Compound  Space group  lab value  Functional  Remark  Result
NiP  Cmc21  -  r²SCAN  -  interband ε2 (0.5 eV) 82; interband ε2 (0.75 eV) 48; interband ε2 (1 eV) 34; interband ε2 (1.25 eV) 35; interband ε2 (1.5 eV) 29; interband ε2 (2 eV) 20
ZrNbBi  I4/mmm, #139  -  r²SCAN  -  permittivity at 633 nm (ε1) 1.6; permittivity at 633 nm (ε2) 21
Mg2RhIn3  Pmma, #51  -  r²SCAN  -  shear modulus 20.8 GPa; Young's modulus 55.9 GPa; Poisson ratio 0.35; density 6.52 g/cm³; hydrostatic bulk modulus 55.2 GPa; universal anisotropy index 3.4
Ga2GeO5  Pnnm, #58  -  r²SCAN  -  bulk modulus 132 GPa
MnZnAl2  I-4m2, #119  -  r²SCAN  -  volume 14.0 Å³/atom
Pd2PtCu  Cmcm, #63  -  r²SCAN  -  plasma frequency 4.68 eV; rms Fermi velocity 3.11 ×10⁵ m/s; resistivity times mean free path 8.71 ×10⁻¹⁶ Ω m²; lowest plasma frequency 4.40 eV; highest plasma frequency 4.87 eV; resistivity times mean free path along best axis 7.40 ×10⁻¹⁶ Ω m²
BaIr4Bi12  Im-3, #204  -  r2SCAN+rVV10  -  interband ε2 (3 eV) 17; interband ε2 (5 eV) 7.5
Ca5Ag2Zn  I4/mcm  -  r²SCAN  -  formation energy -0.24 eV/atom
Nd[B(OH)4](SO4)·2H2O  P21/m, #11  -  r2SCAN+rVV10  -  mean electron effective mass 0.55 m_e
Hf2TiO6  P42/mnm, #136  -  r²SCAN  -  gap slope with pressure 17.8 meV/GPa; calculated gap slope with log volume -4.03 eV; calculated least direct gap slope with log volume -3.57 eV; hydrostatic bulk modulus 226 GPa
LaPt4Si  Cmcm, #63  -  r²SCAN  -  mean Bader charge (La) 1.66 e; mean Bader charge (Pt) -0.78 e; mean Bader charge (Si) 1.47 e
ZrNiAl3  Pnma, #62  -  r²SCAN  -  elastic constant (C44) 110 GPa; elastic constant (C55) 61.0 GPa; elastic constant (C66) 87.2 GPa
Na2CaNpTe4  P2/m, #10  -  r2SCAN+rVV10  -  distance to the next valence band of its spin 0.00 eV
Ni2Cu8Au  C2/m  -  r²SCAN  -  volume 11.8 Å³/atom
La5Ti4O15  P21/c, #14  -  r2SCAN+U  -  bulk modulus 161 GPa
Fe2P2O7·2H2O  P21/c, #14  -  r2SCAN+U  -  electrons per atom (filled shells, O 2p) 5.1; band centre from the valence band top (filled shells, O 2p) -5.12 eV
Mg5RhAu  P4/mmm, #123  -  r²SCAN  metallic, and in good metals electrons carry most of the heat  bulk over shear modulus 2.52; longitudinal sound speed 4.45 km/s; transverse sound speed 2.27 km/s; mean sound speed 2.54 km/s; Debye temperature 283 K; minimum lattice thermal conductivity 0.70 W/(m K)
K3Sb2  C2/c, #15  -  r2SCAN+rVV10  -  field gradient Vzz (Sb) 27.3 ×10²¹ V/m²; field gradient's asymmetry (Sb) 0.22; quadrupole coupling size (Sb) 358 MHz; highest NQR line (Sb) 106 MHz
Ca2Mn2C2N  C2/m, #12  -  r²SCAN  -  formation energy -0.40 eV/atom
Rh  P63/mmc, #194  -  r²SCAN  -  states at the Fermi level 1.33 per eV per atom
Ga2ZrBr6  P21/c, #14  -  r2SCAN+rVV10  -  nearest neighbours (Zr–Br) 2.62 Å; nearest neighbours (Ga–Br) 3.01 Å
Ag2Sc2PuS6  C2/m, #12  -  r²SCAN  -  electron mass (at 16° from a) 7.5 m_e; electron mass (along b) 19 m_e; electron mass (at 16° from the normal to the ab plane) 23 m_e
o-CsCu5S3  -  band gap 1.41 eV (UV-vis diffuse reflectance)  r²SCAN  -  calculated band gap 0.57 eV
Rh5PdGa6  Immm  -  r²SCAN  -  permittivity at 633 nm (ε1) 0.88; permittivity at 633 nm (ε2) 12